{"formula": "FrCdP", "sg": "P4/nmm", "case": "(100) face, 15.7 Å thin film", "xc": "HSE06", "calculated E_g (direct) [eV]": 0.735}
{"formula": "Ra2TeF2", "sg": "I4/mmm", "case": "(100) face, 8.9 Å thin film", "xc": "r2SCAN", "calculated E_g (direct) [eV]": 0.778}
{"formula": "CdSn4Se5", "sg": "I4/m", "case": "(100) face, 18.6 Å thin film", "xc": "sX-LDA", "remark": "doubtful: the cells may differ in a second way, such as a distortion that only some of them made, so their differences needn't come from the stated change", "calculated E_g (direct) [eV]": 1.127}
{"formula": "Cs2AgCuBr6", "sg": "I4/mmm", "case": "(100) surface, 7.4 Å film", "xc": "HSE06", "calculated E_g (direct) [eV]": 1.497}
{"formula": "CsTlF2", "sg": "C2/m", "case": "(001) face, 10.8 Å thin film", "xc": "r2SCAN", "calculated E_g (direct) [eV]": 4.076}
{"formula": "HfSn2S6", "sg": "C2/m", "case": "2D sheet, layer count 1", "xc": "HSE06@PBE", "calculated E_g (direct) [eV]": 2.457}
{"formula": "CsYbI3", "sg": "Pnma", "case": "(100) face, 8.6 Å thin film", "xc": "BEEF-vdW", "remark": "4f levels left out", "calculated E_g (direct) [eV]": 3.466}
{"formula": "ThCuPO", "sg": "P4/nmm", "case": "(100) surface, 7.7 Å film", "xc": "HSE06", "calculated E_g (direct) [eV]": 0.693}
{"formula": "Pb3SnSe2Te2", "sg": "Cm", "case": "(010) face, 11.0 Å thin film", "xc": "HSE06", "calculated E_g (direct) [eV]": 0.968}
{"formula": "Al5As3Sb2", "sg": "R3m", "xc": "HSE06", "calculated E_g (direct) [eV]": 1.329}
{"formula": "Na5InO4", "sg": "Pmmn", "case": "(010) face, 7.6 Å thin film", "xc": "HISS", "calculated E_g (direct) [eV]": 3.275}
{"formula": "In2GaNSb2", "sg": "P3m1", "case": "(11-20) surface, 10.3 Å film", "xc": "HSE06", "calculated E_g (direct) [eV]": 0.295}
{"formula": "InAl2As3", "sg": "Pmn21", "case": "(010) face, 12.4 Å thin film", "xc": "r2SCAN+rVV10", "calculated E_g (direct) [eV]": 1.619}
{"formula": "Zr4S7Se", "sg": "Cm", "xc": "HSE06+D3", "calculated E_g (direct) [eV]": 1.680}
{"formula": "In2PbF4", "sg": "I4/mmm", "case": "2D sheet, number of layers: 3", "xc": "HSE06", "calculated E_g (direct) [eV]": 2.348}
{"formula": "HgZnSSe", "sg": "Pm", "xc": "r2SCAN+SOC", "calculated E_g (direct) [eV]": 0.423}
{"formula": "SrO2 (strontium peroxide)", "sg": "Immm", "case": "(100) face, 10.5 Å thin film", "xc": "HLE17", "calculated E_g (direct) [eV]": 2.812}
{"formula": "LiPF6 (lithium hexafluorophosphate)", "sg": "Fm-3m", "case": "(001) face, 14.6 Å thin film", "xc": "HSE06", "calculated E_g (direct) [eV]": 10.11}
{"formula": "MgHg2ZnS4", "sg": "R3m", "case": "(11-20) face, 4.0 Å thin film", "xc": "HISS", "calculated E_g (direct) [eV]": 3.722}
{"formula": "SnPt3S8", "sg": "P2/m", "case": "sheet, 2 layers", "xc": "rVV10", "calculated E_g (direct) [eV]": 1.194}
{"formula": "Li3As", "sg": "P63/mmc", "xc": "evGW0@r2SCAN", "calculated E_g (direct) [eV]": 2.847}
{"formula": "CsAuSe3", "sg": "C2/c", "case": "(110) face, 11.0 Å thin film", "xc": "PBEsol", "calculated E_g (direct) [eV]": 1.191}
{"formula": "BeZn4S5", "sg": "I-4m2", "xc": "HSE06", "calculated E_g (direct) [eV]": 3.852, "m_h* (harmonic average over directions) [mₑ]": 0.436}
{"formula": "YbBr2", "sg": "Pnnm", "case": "(010) surface, 10.1 Å film", "xc": "r2SCAN", "remark": "4f levels left out", "calculated E_g (direct) [eV]": 5.166}
{"formula": "MgZnO2", "sg": "Pna21", "case": "(100) surface, 5.7 Å film", "observed": "MgZnO2 (alloy, P63mc): band gap = 4.5 eV (film)", "xc": "PBEsol+D3", "calculated E_g (direct) [eV]": 2.405}
{"formula": "ScMoO4F", "sg": "C2/m", "xc": "LDA", "calculated E_g (direct) [eV]": 3.708}
{"formula": "Pb2SnSTe2", "sg": "P3m1", "case": "(11-20) face, 6.6 Å thin film", "xc": "HISS", "calculated E_g (direct) [eV]": 1.288}
{"formula": "KBiO2", "sg": "C2/c", "xc": "HSE06", "calculated E_g (direct) [eV]": 2.872}
{"formula": "In4AlAs2Sb3", "sg": "Imm2", "case": "(100) face, 4.4 Å thin film", "xc": "HSE06", "calculated E_g (direct) [eV]": 1.604}
{"formula": "Ba2MgBi2", "sg": "Cmc21", "case": "(100) face, 7.5 Å thin film", "xc": "HSEsol", "calculated E_g (direct) [eV]": 0.528}
{"formula": "RaMg2S3", "sg": "Immm", "case": "(010) face, 7.8 Å thin film", "xc": "HISS", "calculated E_g (direct) [eV]": 3.233}
{"formula": "MgNiO3", "sg": "R-3", "case": "(0001) face, 18.0 Å thin film", "xc": "HSE06", "remark": "doubtful: the cell may not be fully relaxed", "calculated E_g (direct) [eV]": 2.714}